DFT results

Compound	Space group	System	Theory	Remark	Result	measured
barium calcium tungstate	C2/m	+2% uniaxial strain along [001], other dimensions held	rMGGAC	-	computed band gap 3.47 eV	unstrained Ba2CaWO6 (I4/m): band gap 3.6 eV (powder, diffuse reflectance)
BiAgO2	C2/m	-	PBEsol	-	computed smallest direct gap 1.894 eV	-
Al3V2Nb	C2/m	-	optB88-vdW	-	density of states within about 0.4 eV of the Fermi level 0.707 states/eV per atom	-
InNaS2	P3m1	-	HSE06	-	computed band gap 2.81 eV	InNaS2 (R-3m): band gap 2.3 eV
Ge3Bi2Se2Te4	R3m	-	HSE12s	doubtful: the gap is so narrow that the bands may be crossed or inverted	computed band gap 0.12 eV	-
ZrSn2S4Se2	P3m1	at 4 GPa	OFR2	-	computed smallest direct gap 1.196 eV	-
P	P2/m	+1% uniaxial strain along [010]	rVV10	-	volume 20.9 Å³ per atom	unstrained P (Cmce): volume 19.03 Å³/atom (293 K, diffraction)
rubidium pentafluoroantimonate	Cmcm	-	BEEF-vdW	doubtful: it includes the strain energy of another functional's geometry	formation energy -2.76 eV per atom	-
Sc3Ni2Ga	P4/mmm	-	HSE06	-	density of states within about 0.2 eV of the Fermi level 0.445 states/eV per atom; shear modulus (Hill average) 58.19 GPa; Young's modulus (Hill average) 146.7 GPa; elastic constant C11 188.7 GPa; elastic constant C12 55.47 GPa; elastic constant C13 62.35 GPa	-
CuCd5	P-3m1	-	PET-MAD-S 1.6 (machine-learned potential)	-	bulk modulus 52 GPa	-
ZrNiCuAl	P63mc	-	PET-OMat-S (machine-learned potential)	-	volume 15.1 Å³ per atom	-
InPd9Sb2	P-3m1	-	r2SCAN+rVV10	-	volume 15.9 Å³ per atom	-
Cs2TeS2	Cmc2_1	-	HISS	-	bulk modulus 14 GPa	-
Sn6SiO8	F-43m	-	PBEsol	-	bulk modulus 42 GPa	-
ordered Sr0.5Ca0.5RhSn	Imma	-	PBEsol	-	bulk modulus 56 GPa	-
MgBa3N	Pm-3m	-	HSE12+SOC	-	computed band gap 0.00 eV	-
Ga2SnSi3O11	P1	-	HSE06+D3(BJ)	without LO-TO splitting	highest zone-center phonon 1118 cm⁻¹	-
RuCuZnSn	F-43m	-	r2SCAN+SOC	-	density of states within about 0.2 eV of the Fermi level 0.492 states/eV per atom; mean Fermi velocity 6.169 10⁵ m/s	-
Ta8MnMo	P-1	at 5 GPa	r²SCAN	-	lowest optical phonon at the zone centre (negative if imaginary) 111.6 cm⁻¹	-
SbScF6	R-3	-	r²SCAN	without LO-TO splitting	highest zone-center phonon 570 cm⁻¹	-
Ga3Rh2Ni	P4/mmm	-	PET-OMat-S (machine-learned potential)	-	formation energy -0.54 eV per atom	-
silver arsenate	R3c	-	r²SCAN	-	lowest optical phonon at the zone centre (negative if imaginary) 29.14 cm⁻¹	-
CaLa2InN	P4/mmm	-	r²SCAN	doubtful	resistivity from phonons at 300 K (in the basal plane) 91.22 μΩ cm; resistivity from phonons at 300 K (along c) 84.71 μΩ cm; electron-phonon coupling constant λ 0.230; electrons' mean free path at 300 K 7.683 nm	-
Sn3SeS5	R3	-0.75% uniaxial strain along [11-20]	HSE06+D3(BJ)	without LO-TO splitting	highest zone-center phonon 349 cm⁻¹	-
Si5C3Ge2	I-4m2	-0.8% biaxial strain in the (001) plane	GFN1-xTB (tight binding)	-	volume 15.0 Å³ per atom	-
PtV2HfS8	C2/m	-	PBEsol	-	density of states within about 0.4 eV of the Fermi level 0.454 states/eV per atom; spin polarisation near the Fermi level 47.88 %; shear modulus (Hill average) 26.06 GPa; Young's modulus (Hill average) 66.04 GPa; largest spin moment on one atom 0.893 μB; Poisson's ratio (Hill average) 0.267	-
AlLaLi2O4	I-42m	+1.6% biaxial strain in the (110) plane	HSE06	-	computed smallest direct gap 6.660 eV	-
AgTiF6	P-1	-	PBEsol	-	lowest optical phonon at the zone centre (negative if imaginary) 71.27 cm⁻¹	-
alpha-carbon monoxide	-	at 0.5 GPa	PET-OMat-S+D3(BJ) (machine-learned potential)	-	volume 19.1 Å³ per atom	-
zinc telluride	F-43m	-	HSEsol	-	computed smallest direct gap 2.100 eV	band gap 2.26 eV
Zn2TiSb	I-4m2	-	r²SCAN	-	volume 16.9 Å³ per atom	-
Mg2ZrO4	Pbam	-	PBEsol	-	volume 11.4 Å³ per atom	-